{"compound": "BaLaAu4(11-20) surface", "space_group": "P6/mmm, #191", "system": "7.1 Å slab", "method": "HISS", "theoretical band gap [eV]": 0.00}
{"compound": "ordered MgTa2Se1.5S2.5", "space_group": "Pm, #6", "method": "DFT (PBEsol)", "theoretical band gap [eV]": 0.24}
{"compound": "HfTe5", "space_group": "Cm", "system": "sheet, 2 layers", "method": "HSE06+D3", "theoretical band gap [eV]": 0.72, "experimental value": "bulk HfTe5 (Cmcm): band gap 0.01 eV (single crystal, 4.2 K, magneto-infrared Landau level spectroscopy)"}
{"compound": "SrZrO3", "space_group": "Imma, #74", "method": "hybrid DFT (HSE06)", "theoretical band gap [eV]": 5.15}
{"compound": "Mg2Sc3Ni2", "system": "slab cut parallel to the (110) plane, ~11 Å thick, indexed on the ordered crystal's axes", "method": "HSEsol", "theoretical band gap [eV]": 0.00}
{"compound": "Ta3WMn2", "space_group": "P4/mmm", "system": "(101) surface, 11.7 Å film", "method": "DFT (LDA)", "theoretical band gap [eV]": 0.00}
{"compound": "Ba2Cu2O3", "space_group": "C2/m, #12", "method": "DFT (PBEsol)", "theoretical band gap [eV]": 1.78}
{"compound": "perovskite YGaO3(100) surface", "system": "8.3 Å slab", "method": "r2SCAN+D3(BJ)-ATM", "theoretical band gap [eV]": 3.27}
{"compound": "Zr2B", "space_group": "C2/m, #12", "method": "HISS", "theoretical band gap [eV]": 0.00}
{"compound": "TaRh2Al", "system": "slab cut parallel to the (110) plane, thickness ≈ 10 Å, Ga substituted for the outermost Al", "method": "DFT (PBEsol)", "theoretical band gap [eV]": 0.00}
{"compound": "Ca2ZrO4", "space_group": "Pbam", "method": "r2SCAN+D3(BJ)-ATM", "theoretical band gap [eV]": 4.38}
{"compound": "Ta4W2Mo3(10-10) surface", "space_group": "P-3m1, #164", "system": "7.8 Å slab", "method": "hybrid DFT (HSE06)", "theoretical band gap [eV]": 0.00}
{"compound": "Hf2Co3Ge", "space_group": "P63/mmc, #194", "method": "hybrid DFT (HSE06)", "theoretical band gap [eV]": 0.00}
{"compound": "ordered CuIn0.5Al0.5Te2(100) surface", "space_group": "I-4, #82", "system": "9.1 Å slab", "method": "PBEsol+D3(BJ)", "theoretical band gap [eV]": 0.96}
{"compound": "ordered MoTe0.25S1.75", "space_group": "R3m, #160", "method": "SG4", "theoretical band gap [eV]": 0.92}
{"compound": "SrInP", "space_group": "P4/nmm", "system": "(100) surface, 6.4 Å film", "method": "hybrid DFT (HSE06)", "theoretical band gap [eV]": 0.00}
{"compound": "ordered Mg0.5Zn2.5Hf2(110) surface", "space_group": "P4/mmm, #123", "system": "6.9 Å slab", "method": "hybrid DFT (HSE06)", "theoretical band gap [eV]": 0.00}
{"compound": "IrRhGe4(010) surface", "space_group": "I41/amd, #141", "system": "8.3 Å slab", "method": "HSE03+SOC", "theoretical band gap [eV]": 0.00}
{"compound": "Au2SnSb2", "space_group": "R-3m, #166", "method": "r2SCAN+D3(BJ)", "theoretical band gap [eV]": 0.00}
{"compound": "AlGeP", "space_group": "P3m1", "system": "(11-20) surface, 7.8 Å film", "method": "DFT (PBEsol)", "theoretical band gap [eV]": 0.52}
{"compound": "ordered GaP0.5As0.5", "system": "slab cut parallel to the (0001) plane, thickness: approx. 13 Å", "method": "rMGGAC", "theoretical band gap [eV]": 0.00}
{"compound": "Ba2LaAg6", "system": "slab cut parallel to the (10-10) plane, ~7 Å slab cut parallel to {11-20} of the hexagonal parent structure, with Au occupying the outermost Ag sites", "method": "HISS", "theoretical band gap [eV]": 0.00}
{"compound": "In2O3(11-20) surface", "space_group": "R-3, #148", "system": "11.1 Å slab", "method": "DFT (PBEsol)", "theoretical band gap [eV]": 0.98, "experimental value": "bulk In2O3 (Ia-3): band gap 2.6 eV"}
{"compound": "MgYNi2Si2(10-10) surface", "space_group": "P-3m1, #164", "system": "13.9 Å slab", "method": "hybrid DFT (HSE06)", "theoretical band gap [eV]": 0.00}